DFT (r2SCAN) predicts that EuMgPt (Pnma) has a bulk modulus of 67 GPa.
HSEsol predicts that orthorhombic Br1 I1 Pd1 (Pmn21, No. 31) has a theoretical least direct gap of 2.38 eV, a density of 5.26 g/cm³ and an energy above competing phases of 22 meV/atom.
DFT (r2SCAN) gives trigonal Mn4 S8 Ta1 (P3m1, No. 156) an energy of formation of -0.90 eV per atom.
the RPA on formation and cohesion (on PBEsol's orbitals) predicts that cubic Li1 Rh1 Tl2 (Fm-3m, No. 225) has a formation energy by the RPA of -0.14 eV per atom and a cohesive energy by the RPA of 2.93 eV per atom.
DFT (r2SCAN) predicts that cubic Co1 Fe1 Mn1 Ni1 (F-43m, No. 216) has an energy of formation of -0.20 eV per atom.
DFT (r2SCAN) predicts that tetragonal Mg1 Mn2 O4 Sr1 (I-42m, No. 121) has a net moment of 0.00 μB per atom.
r2SCAN+U gives NiF3 (Fd-3m) an energy of formation of -1.80 eV per atom.
hybrid DFT (HSE06) gives orthorhombic Ba1 Cl1 La1 S2 (Pnma, No. 62) a theoretical band gap of 2.81 eV.
DFT (PBE) gives cubic As1 Ga1 Se1 (P213, No. 198) an energy of formation of -0.21 eV per atom.
hybrid DFT (HSE06) gives baddeleyite-type NbON (P21/c) a volume of 10.6 Å³ per atom. In experiments on it, the volume is 10.65 Å³/atom (diffraction).
r2SCAN+rVV10 predicts that ScZrCl6 (Pmma) (remark: the magnetic order is undecided) has a net moment of 0.01 μB per atom.
DFT (PBE) gives tetragonal Ni1 Te1 Y1 (P4/nmm, No. 129) a density of 6.44 g/cm³, a cohesive energy of 4.36 eV/atom and a states at Fermi level of 0.50 per eV per atom.
DFT (r2SCAN) predicts that orthorhombic Al1 Co1 Zr1 (Cmcm, No. 63) has an energy of formation of -0.44 eV per atom.
r2SCAN+U predicts that monoclinic Co1 F6 Ni1 (P21/c, No. 14) has a largest atomic moment of 3.09 μB and a magnetisation of 0.00 T.
DFT (r2SCAN) gives orthorhombic Be1 U1 (Cmcm, No. 63) a largest atomic moment of 1.30 μB, a magnetisation of 0.00 T, a size of the spin polarisation at Fermi level of 0.0 % and a lead of parallel spins over the best other order of -7.6 meV per magnetic atom.
DFT (r2SCAN) gives tetragonal Ir4 P3 Pd2 (I4/mmm, No. 139) an energy of formation of -0.51 eV per atom.
r2SCAN+rVV10 gives the monoclinic Bi2 Cl2 F2 O1(10-1) surface (C2/m, No. 12) a surface energy of 0.26 J/m².
DFT (r2SCAN) predicts that monoclinic Fe1 O5 Si1 Ti1 (Cc, No. 9) has a largest atomic moment of 3.54 μB, a magnetisation of 0.00 T and a lead of parallel spins over the best other order of -19 meV per magnetic atom.
DFT (r2SCAN) gives orthorhombic B1 Be2 Cu1 S4 (Pmn21, No. 31) a density of 3.21 g/cm³, an energy above competing phases of 5 meV/atom and a cohesive energy of 4.52 eV/atom.
DFT (r2SCAN) predicts that orthorhombic Mg1 Pb1 Rh1 (Pnma, No. 62) has a density of 9.68 g/cm³, a cohesive energy of 3.59 eV/atom and a states at Fermi level of 0.38 per eV per atom.
r2SCAN+U predicts that rhombohedral I6 Mn1 Th1 (R-3, No. 148) has a largest atomic moment of 4.64 μB, a magnetisation of 0.00 T and a lead of parallel spins over the best other order of -1 meV per magnetic atom.
PBEsol+DMFT at 600 K, paramagnetic predicts that orthorhombic calcium ferrite (Cmcm, No. 63) has a largest instantaneous local moment along one axis by DMFT of 4.74 μB, a paramagnet's largest lasting local moment along one axis by DMFT of 4.7 μB and a gap of the paramagnet by DMFT of 3.6 eV. Measurements on CaFe2O4 (orthorhombic, Pnma) find a band gap of 1.9 eV.
hybrid DFT (HSE06) gives triclinic F2 O8 Sr3 W2 (P-1, No. 2) a theoretical least direct gap of 6.14 eV.
r2SCAN+rVV10 predicts that WSeBr3 (C2/m) has a theoretical least direct gap of 1.12 eV.
DFT (r2SCAN) predicts that tetragonal B1 Ca1 Pt3 (P4mm, No. 99) has a shear modulus of 41.2 GPa and a Young's modulus of 115 GPa.
DD-r2SCANH with spin-orbit coupling predicts that Li2LuYO4 (I-4m2) has a theoretical band gap of 7.23 eV.
HSEsol predicts that hexagonal Hg1 K1 P1 (P-6m2, No. 187) has a net moment of 0.00 μB per atom.
DFT (PBE) gives tetragonal Ce1 Co2 Si2 (I4/mmm, No. 139) a shear modulus of 85 GPa and a Young's modulus of 212 GPa.
r2SCAN+U fit to orders gives Mn3Pd2F10 (P21/c) a magnon bandwidth by the fit to orders of 85 meV, a Curie-Weiss temperature by the fit to orders of -200 K, a magnon speed by the fit to orders of 7.2 km/s and a mean-field Néel temperature by the fit to orders of 255 K.
DFT (r2SCAN) predicts that orthorhombic Ge4 Hf1 Sc1 (Amm2, No. 38) has a density of 7.89 g/cm³, an energy above competing phases of -6 meV/atom, a cohesive energy of 4.86 eV/atom and a states at Fermi level of 0.26 per eV per atom.
r2SCAN+U+rVV10 gives orthorhombic Mn2 O4 Sr1 (Ama2, No. 40) a largest atomic moment of 3.29 μB, a magnetisation of 0.00 T and a lead of parallel spins over the best other order of -18.9 meV per magnetic atom.
DFT (r2SCAN) predicts that MnNi4P (Pmn21) has a largest atomic moment of 3.80 μB, a magnetisation of 0.87 T, a size of the spin polarisation at Fermi level of 26 % and a lead of parallel spins over the best other order of 19 meV per magnetic atom.